Simulation summary

Within DFT (PBE), zinc telluride in No. 181 (biaxially strained by +2.25% in the (0001) plane) (remark: without LO-TO splitting) is found to have a highest Γ-point phonon frequency of 178 cm^-1. In experiments on unstrained ZnTe (zinc blende, F-43m), the highest zone-centre phonon is 177 cm⁻¹ (single crystal, 300 K, off-resonance Raman).

Within DFT (PBEsol), In₂AsP in No. 115 (biaxially strained by +1.2% in the (001) plane) (remark: without LO-TO splitting) is found to have a highest Γ-point phonon frequency of 291 cm^-1.

CaPbZr₂O₆ in No. 123 was studied in SevenNet-0+D3(BJ) (machine-learned potential) (remark: without LO-TO splitting), where its highest Γ-point phonon frequency equals 832 cm^-1.

GeSi₉ in No. 82 was studied in PET-OMat-S (machine-learned potential) (remark: without LO-TO splitting), where its highest Γ-point phonon frequency equals 499 cm^-1.

Within MACE-MPA-0 (machine-learned potential), InAlSb2 in P-4m2 (remark: without LO-TO splitting) is found to have a highest Γ-point phonon frequency of 280 cm^-1.

Within GFN1-xTB (tight binding), Si in C2/m (+2.4% uniaxial strain along [100]) (remark: without LO-TO splitting) is found to have a highest Γ-point phonon frequency of 460 cm^-1. In the lab, unstrained Si (Fd-3m) shows a highest zone-centre phonon of 520 cm⁻¹ (Raman scattering).

Within DFT (PBEsol), Mg₂ZnO₃ in No. 139 ([100] axis strained uniaxially by -0.8%) (remark: without LO-TO splitting) is found to have a highest Γ-point phonon frequency of 556 cm^-1.

Within DFT (PBEsol), Y₄As₂Te₃ in No. 187 (remark: without LO-TO splitting) is found to have a highest Γ-point phonon frequency of 217 cm^-1.

Ba₂AsTaO₆ in No. 25 was studied in DFT (PBEsol) (remark: without LO-TO splitting), where its highest Γ-point phonon frequency equals 691 cm^-1.

Within DFT (PBEsol), rhombohedral germanium(II) selenide (+2% biaxial strain in (0001), no Poisson relaxation) (remark: without LO-TO splitting) is found to have a highest Γ-point phonon frequency of 118 cm^-1. Measurements on unstrained GeSe (gamma, hexagonal layered, P63mc) find a highest zone-centre phonon of 269 cm⁻¹ (Raman spectroscopy).

K₂ClBr in No. 166 (+3% [112̄0] uniaxial strain, lateral dimensions fixed) was studied in DFT (PBE) (remark: without LO-TO splitting), where its highest Γ-point phonon frequency equals 137 cm^-1.

Within MACE-MPA-0 (machine-learned potential), a freestanding sheet of ZrSnS₄ (+1% in-plane uniaxial strain perpendicular to the shortest lattice vector) (remark: without LO-TO splitting) is found to have a highest Γ-point phonon frequency of 297 cm^-1.

Within PBEsol+D3(BJ), anatase titanium(IV) oxide (biaxially strained by +2% in the (001) plane) (remark: without LO-TO splitting) is found to have a highest Γ-point phonon frequency of 581 cm^-1. When unstrained TiO2 (anatase, I41/amd) is measured, the highest zone-centre phonon is 639 cm⁻¹ (powder, Raman).

Within PET-MAD-S 1.6 (machine-learned potential), YNbCu2Si4 in P4mm (remark: without LO-TO splitting) is found to have a highest Γ-point phonon frequency of 357 cm^-1.

Ag₂SbPS₄ in No. 12 was studied in PET-OMAD-S (machine-learned potential) (remark: without LO-TO splitting), where its highest Γ-point phonon frequency equals 298 cm^-1.

Within GFN1-xTB (tight binding), GeSi₂ in No. 44 (+1.6% biaxial strain in (001), no Poisson relaxation) (remark: without LO-TO splitting) is found to have a highest Γ-point phonon frequency of 406 cm^-1.

YPd₂Si₂ in No. 139 was studied in PET-MAD-S 1.6 (machine-learned potential) (remark: without LO-TO splitting), where its highest Γ-point phonon frequency equals 449 cm^-1.

Mg2TlAlBr8 in Cmmm was studied in PET-MAD-S 1.6 (machine-learned potential) (remark: without LO-TO splitting), where its highest Γ-point phonon frequency equals 309 cm^-1.

Within DFT (PBEsol), Li₂ThN₂ in No. 147 (under 9 GPa) (remark: without LO-TO splitting) is found to have a highest Γ-point phonon frequency of 616 cm^-1.

Within DFT (r2SCAN), indium monoantimonide (remark: without LO-TO splitting) is found to have a highest Γ-point phonon frequency of 174 cm^-1. Experimentally, InSb (F-43m) has a highest zone-centre phonon of 179.6 cm⁻¹ (zincblende, 300 K, polarized micro-Raman).

CdZnTe2 in P3m1 was studied in DFT-LDA (remark: without LO-TO splitting), where its highest Γ-point phonon frequency equals 181 cm^-1.

Fe2PtNi in Pmm2 was studied in PET-OMat-S (machine-learned potential) (remark: without LO-TO splitting), where its highest Γ-point phonon frequency equals 249 cm^-1.

Within MACE-MPA-0 (machine-learned potential), Al₄Sb₃As in No. 215 (remark: without LO-TO splitting) is found to have a highest Γ-point phonon frequency of 302 cm^-1.

WSi₃O₈ in No. 65 was studied in DFT (PBE) (remark: without LO-TO splitting), where its highest Γ-point phonon frequency equals 860 cm^-1.